Computed values

crystal  space group  system  functional  result  experimental value
cubic MnCrAl$_{2}$ intermetallic  Fm-3m, #225  at the lattice parameters of MnCrGa$_{2}$  DFT (LDA)  softest optical mode frequency at q = 0 (negative if unstable) 226.7 cm^-1  -
RuSe2  Pnnm  -  DFT-PBEsol  softest optical mode frequency at q = 0 (negative if unstable) 125.7 cm^-1  -
monoclinic ordered MgSe$_{0.4}$Te$_{0.6}$  C2/m, #12  shear strain of +3.38% between the [100] and [010] directions  DFT-PBE  softest optical mode frequency at q = 0 (negative if unstable) 42.66 cm^-1  -
rhombohedral ZrCr$_{4}$N$_{5}$ (zirconium chromium nitride)  R-3m, #166  -  MACE-MPA-0 (machine-learned potential)  softest optical mode frequency at q = 0 (negative if unstable) 74.70 cm^-1  -
trigonal In$_{3}$PAsSb  P3m1, #156  -  DFT-PBE  softest optical mode frequency at q = 0 (negative if unstable) 32.37 cm^-1  -
double perovskite BYNO  -  +1.5% uniaxial deformation along [111]  DFT-PBE  softest optical mode frequency at q = 0 (negative if unstable) -86.68 cm^-1; mean electronic dielectric constant ε$_{∞}$ 4.800; n$_{∞}$ (orientational average) 2.191; optical birefringence (extraordinary minus ordinary) 0.003  -
trigonal Cd$_{4}$GeSiO$_{8}$  P3m1, #156  -  SevenNet-l3i5 (machine-learned potential)  softest optical mode frequency at q = 0 (negative if unstable) 27.41 cm^-1  -
tetragonal Na$_{2}$FeCoAs$_{2}$ (sodium iron cobalt arsenide)  P-4m2, #115  -  PET-OMat-S (machine-learned potential)  softest optical mode frequency at q = 0 (negative if unstable) 129.0 cm^-1  -
brookite (titanium dioxide)  -  -  rigid-ion Morse (force field)  softest optical mode frequency at q = 0 (negative if unstable) 149.1 cm^-1  -
tetragonal K$_{2}$ZrMoO$_{6}$ (potassium zirconium molybdenum oxide)  P4/mmm, #123  -  PET-OMat-S (machine-learned potential)  softest optical mode frequency at q = 0 (negative if unstable) -294.5 cm^-1  -
wolframite-type scandium tantalate  -  -  DFT (r2SCAN)  softest optical mode frequency at q = 0 (negative if unstable) 115.6 cm^-1  -
beta-silicon nitride  -  -  DFT-PBEsol  softest optical mode frequency at q = 0 (negative if unstable) 174.3 cm^-1; mean electronic dielectric constant ε$_{∞}$ 4.307  electronic permittivity 4
trigonal ordered In$_{0.5}$Ga$_{0.5}$As  P3m1, #156  +1.6% (0001) biaxial strain, out-of-plane dimension fixed  DFT (r2SCAN)  softest optical mode frequency at q = 0 (negative if unstable) 39.33 cm^-1  -
orthorhombic ZrTaSi$_{2}$ (zirconium tantalum silicide)  Immm, #71  -  DFT-PBE  softest optical mode frequency at q = 0 (negative if unstable) 58.66 cm^-1  -
ScCu2InO4  P312  -  SevenNet-0 (machine-learned potential)  softest optical mode frequency at q = 0 (negative if unstable) 33.71 cm^-1  -
Mg3ZnSe4  C2/m  -  MACE-MPA-0 (machine-learned potential)  softest optical mode frequency at q = 0 (negative if unstable) 59.59 cm^-1  -
WSSe  -  sheet, biaxially strained in plane by -0.8%  DFT-PBEsol  softest optical mode frequency at q = 0 (negative if unstable) 202.9 cm^-1  -
hexagonal Ag$_{6}$CS  P-6m2, #187  -  PET-OMAD-S (machine-learned potential)  softest optical mode frequency at q = 0 (negative if unstable) -215.2 cm^-1  -
chalcopyrite CuGaSe2  I-42d  -  DFT (LDA)  softest optical mode frequency at q = 0 (negative if unstable) 67.98 cm^-1  -
Cd2Sn2S2TeSe  Pmm2  -  MACE-MPA-0 (machine-learned potential)  softest optical mode frequency at q = 0 (negative if unstable) -80.23 cm^-1  -
trigonal InGa$_{5}$P$_{3}$As$_{3}$  P3m1, #156  -  GFN1-xTB (tight binding)  softest optical mode frequency at q = 0 (negative if unstable) 29.88 cm^-1  -
Au2Pb  Fd-3m  +2% biaxial strain in the (001) plane  DFT-PBEsol  softest optical mode frequency at q = 0 (negative if unstable) -25.63 cm^-1  -
cubic hafnium oxide  Fm-3m, #225  -  DFT-PBE  softest optical mode frequency at q = 0 (negative if unstable) 217.0 cm^-1; mean electronic dielectric constant ε$_{∞}$ 5.158; n$_{∞}$ (orientational average) 2.271; optical birefringence (extraordinary minus ordinary) 0.000  HfO2 (phase not stated): electronic permittivity 4 (from refractive index squared), refractive index 2.08 (at 480 nm)
orthorhombic Sc$_{2}$GaN$_{3}$ (scandium gallium nitride)  Immm, #71  +3.6% strain along [100], no Poisson relaxation  PET-OMat-S (machine-learned potential)  softest optical mode frequency at q = 0 (negative if unstable) 57.49 cm^-1  -